Computed values

- GaAlBAs3 [C2221]: PBEsol lowest optical phonon at the zone centre (negative if imaginary) 81.22 cm⁻¹
- Ca2Au2CoNiP4 [C222]: PET-OMat-S (machine-learned potential) (remark: without LO-TO splitting) top optical phonon 381 cm-1
- dicobalt silicide [P-62m], constrained to the Pd2Si lattice: PBEsol lowest optical phonon at the zone centre (negative if imaginary) -29.44 cm⁻¹
- MgZrZn [P4/nmm]: LDA volume 18.4 Å³/atom
- Ti2Pt2SnSi [R3m]: r2SCAN hole mass (harmonic mean over directions) 0.723 m_e
- SrSF [C2/m]: LDA hole mass (harmonic mean over directions) 1.419 m_e, shear modulus (Hill average) 32.93 GPa, Young's modulus (Hill average) 83.77 GPa, Poisson's ratio (Hill average) 0.272, longitudinal speed of sound in a polycrystal 5.012 km/s
- Al4P3Sb [R3m]: PET-MAD-S 1.6 (machine-learned potential) volume 22.5 Å³/atom
- LaCu4Ga [Cmmm]: r2SCAN volume 16.1 Å³/atom
- Ta3Ir5 [Amm2]: r2SCAN energy of formation -0.63 eV/atom
- MgPb3S4 [C2/m]: PET-OMat-S (machine-learned potential) energy of formation -0.73 eV/atom
- Fr2CaCl4 [I4/mmm]: PBEsol (remark: doubtful: two programs disagree under PBEsol) mean electronic relative permittivity 2.759, long-wavelength refractive index (mean over directions) 1.661, birefringence (extraordinary less ordinary index) 0.000
- mercury(II) sulfide [P42/mnm]: mBEEF volume 27.5 Å³/atom; vs experimental value: HgS (F-43m): volume 25.05 Å³/atom (diffraction)
- SnGeSi3 [R3m]: PET-MAD-S 1.6 (machine-learned potential) volume 23.4 Å³/atom
- fcc Ir [Fm-3m], +1.6% uniaxial strain along [110], other dimensions held: PBEsol density of states within about 0.2 eV of the Fermi level 0.925 states/eV per atom, mean Fermi velocity 7.800 10⁵ m/s, Drude plasma energy (mean over directions) 10.57 eV, resistivity times mean free path, ρλ (mean over directions) 3.713 10⁻¹⁶ Ω m², energy relative to the unstrained cell 7.926 meV/atom, uniaxial stress, positive in tension 10.94 GPa; vs experimental value: Ir (Fm-3m): product of resistivity and mean free path 3.8 10⁻¹⁶ Ω m² (film, 295 K, by Fuchs' model, Fuchs-Sondheimer fit of resistivity against thickness)
- dicesium oxide [P-3m1]: rev-vdW-DF2 lowest optical phonon at the zone centre (negative if imaginary) 51.07 cm⁻¹, mean lattice thermal conductivity at 300 K 1.129 W/(m K), lattice thermal conductivity across the c axis at 300 K 1.520 W/(m K), lattice thermal conductivity along the c axis at 300 K 0.347 W/(m K), mean lattice thermal conductivity at 300 K with a single isotope of each element 1.129 W/(m K)
- Ba2CuZnAl2 [P-6m2]: PET-OMAD-S (machine-learned potential) bulk modulus 38 GPa